ordered Mg₀.₈Zn₀.₂O in I4/m, no. 87 by SCAN (remark: doubtful) → harmonic mean of the directional hole effective masses 2.273 m₀
Th2N2ClF in R3m by r2SCAN meta-GGA → maximum phonon frequency at Γ (simulation cell) 626.8 cm⁻¹
CaAl₂Te₄ in P4/nbm, no. 125, biaxially strained by -1% in the (001) plane by DFT (PBEsol) → lowest q = 0 optical phonon frequency ν_opt (minus sign if imaginary) 52.97 cm⁻¹
ordered AgAlSe₁.₅S₀.₅ in C2, no. 5 by PET-OMAD-S (machine-learned potential) → shear sound speed (polycrystalline) 1.798 km s⁻¹, elastic Debye temperature θ_D 210.7 K
ZrPt2S2Te4 in P3m1 by r2SCAN+rVV10 → volume per atom 24.2 Å^3/atom
α-quartz silica in P3₂21, no. 154, 3 GPa by r2SCAN meta-GGA → VRH shear modulus G 44.96 GPa, aggregate Young's modulus Y (VRH) 105.5 GPa, C11 95.65 GPa, C12 27.44 GPa, C13 26.74 GPa [experiment: SiO2 (P3221) at ambient pressure: shear modulus = 44.1 GPa (single crystal, Hill average of measured single-crystal constants); SiO2 (alpha quartz, P3121) at ambient pressure: C13 = 11.91 GPa (single crystal); SiO2 (quartz, P3121) at ambient pressure: Young's modulus = 75.8 GPa (single crystal, whisker, 2-10 micron), C11 = 86.7 GPa (single crystal, 293 K); SiO2 (quartz, trigonal, P3121) at ambient pressure: C12 = 7.04 GPa (single crystal, 298 K)]
Ge₃P₄ in P4̄3m, no. 215, in the Si₃P₄ lattice by HSE06 hybrid DFT → calculated E_g (direct) 0.568 eV
ordered Cd₀.₅Zn₀.₅Te in Cm, no. 8 by DFT-LDA → volume per atom 30.3 Å^3/atom